DFT results

In experiments on SnO2 (P42/mnm), the volume is 11.92 Å³/atom (diffraction).
Q: What does DFT (r2SCAN) give for α-PbO2-type SnO2 [Pbcn]?
A: The atomic volume is 11.9 Å³ per atom.

Task: estimate the DFT (LDA) result for monoclinic Ga3O6Sc [No. 8].
Answer: CBM effective mass 0.30 m_0